First-principles data

When MnCrS2Cl (Pnma) is calculated with r²SCAN, the ΔE_f is -1.18 eV per atom.
When PbMnO(BO3) (#62) is calculated with r²SCAN, the ΔE_f is -2.09 eV per atom.
When the thorium nickel beryllium silicide ThNiBeSi2 (#119) is calculated with r²SCAN, the net spin moment is 0.00 μB/atom.
We ran r²SCAN+U on ramsdellite manganese(IV) oxide and found that its shear modulus is 84.2 GPa and its E is 212 GPa.
We ran r²SCAN+U on magnesioferrite (magnesium ferrite) and found that its volume per atom is 10.8 A^3/atom. In the lab, it shows a volume of 10.43 Å³/atom (diffraction).
When Cr3GeN (#113) is calculated with r²SCAN+rVV10, the calculated band gap E_g is 0.00 eV.
When RbAcW2O8 (I-4) is calculated with HSE06, the calculated smallest valence-to-conduction band separation at the same k-point is 5.89 eV, the mass density is 6.86 g/cm3 and the energy relative to competing phases is 21 meV/atom.
When Li4SbO5 (#1) is calculated with a learned potential, on a structure that the potential relaxed and DFT didn't, the equilibrium volume V_0 from ML force field relaxation only (no DFT relaxation) is 9.47 A^3/atom, the MLFF formation energy E_form of the MLFF-optimised structure without DFT re-optimisation is -1.961 eV per atom and the MLIP energy above competing phases (MLIP-relaxed structure, no DFT relaxation) is 70 meV/atom.
When the platinum gold fluoride PtAuF6 (#63) is calculated with r²SCAN, the largest site-resolved magnetic moment is 0.52 μB, the magnetization is 0.00 T and the energetic preference for ferromagnetism over the lowest-lying alternative ordering is -28 meV per magnetic atom.
We ran r²SCAN on calcite-type aluminium orthoborate and found that its mass density is 3.60 g/cm3, its energy relative to competing phases is 1 meV/atom and its cohesion energy is 6.62 eV per atom.
We ran r²SCAN on the zirconium tantalum nitride Zr7Ta3N5 (#99) and found that its ΔE_f is -1.27 eV per atom.
When LiV3O6 (Cm) is calculated with r²SCAN, the ΔE_f is -2.63 eV per atom.
We ran r²SCAN on yttrium monoaluminate (#185) and found that its ΔE_f is -3.54 eV per atom. In experiments on YAlO3 (perovskite, Pnma), the formation enthalpy is -1813.4 kJ/mol (298 K).
We ran r²SCAN+rVV10 on ZnSi(OH)6 (#146) and found that its net spin moment is 0.00 μB/atom.
We ran r²SCAN on U2C2As (#12) and found that its net spin moment is 0.00 μB/atom.
When the gallium tantalum selenide GaTa4Se8 (#216) is calculated with r²SCAN, the net spin moment is 0.00 μB/atom.
We ran GGA-PBE on VOF (Pca21) and found that its bulk elastic modulus is 147 GPa.
We ran r²SCAN+U on Cr2O5 (C2/m) and found that its net spin moment is 0.00 μB/atom.
When the sodium molybdenum oxide NaMoO3 (#2) is calculated with r²SCAN+U, the maximum spin polarization of the current over all directions is 0.0 %, the largest altermagnetic splitting between spin-up and spin-down bands is 0.00 eV and the mean altermagnetic spin-splitting energy ⟨ΔE⟩ is 0.000 eV.
When LiPt2Ga (I4/mmm) is calculated with r²SCAN, the net spin moment is 0.00 μB/atom.
We ran r²SCAN+rVV10 on NaHfON (P2/m) and found that its ΔE_f is -2.21 eV per atom.
When ErCl3 (C2/m) is calculated with optB86b-vdW, the volume per atom is 29.1 A^3/atom.
We ran r²SCAN+rVV10 on the potassium yttrium beryllium nitride KYBe4N4 (#125) and found that its bulk elastic modulus is 95 GPa.
We ran r²SCAN+rVV10 on the europium tin iodide Eu3SnI8 (#164) and found that its ΔE_f is -1.51 eV per atom.
We ran r²SCAN on Cs2ThI3Cl3 (#4) and found that its ΔE_f is -2.06 eV per atom.
We ran r²SCAN+U on lutetium chromite (#161) and found that its volume per atom is 11.1 A^3/atom.
We ran r²SCAN+D3 on Cu2AuTaTe4 (P-42m) and found that its ΔE_f is -0.26 eV per atom.
When Y2Au2Sn (P4/mbm) is calculated with r²SCAN, the net spin moment is 0.00 μB/atom.
We ran r²SCAN on BaY2BeO5 (I4/mcm) and found that its calculated smallest valence-to-conduction band separation at the same k-point is 4.42 eV.
We ran r²SCAN on HfNiB4 (Cmmm) and found that its ΔE_f is -0.57 eV per atom.
When KGaO2 (Ima2) is calculated with HSE06, the calculated smallest valence-to-conduction band separation at the same k-point is 4.67 eV.
When the thallium silver palladium fluoride Tl2AgPdF6 (#225) is calculated with r²SCAN, the mass density is 7.51 g/cm3, the energy relative to competing phases is 10 meV/atom, the cohesion energy is 3.31 eV per atom and the density of states at the Fermi energy is 0.13 per eV per atom.